SrTe (P63/mmc) was studied in GW (G0W0@r2SCAN), where its computed direct gap Eg,dir equals 3.533 eV. In experiments on SrTe (Fm-3m), the smallest direct gap is 3.6 eV (optical spectroscopy). Within DFT (PBEsol), the indium gallium aluminum antimonide InGa4AlSb6 (P3m1) is found to have a cell volume per atom of 29.6 Å³ per atom.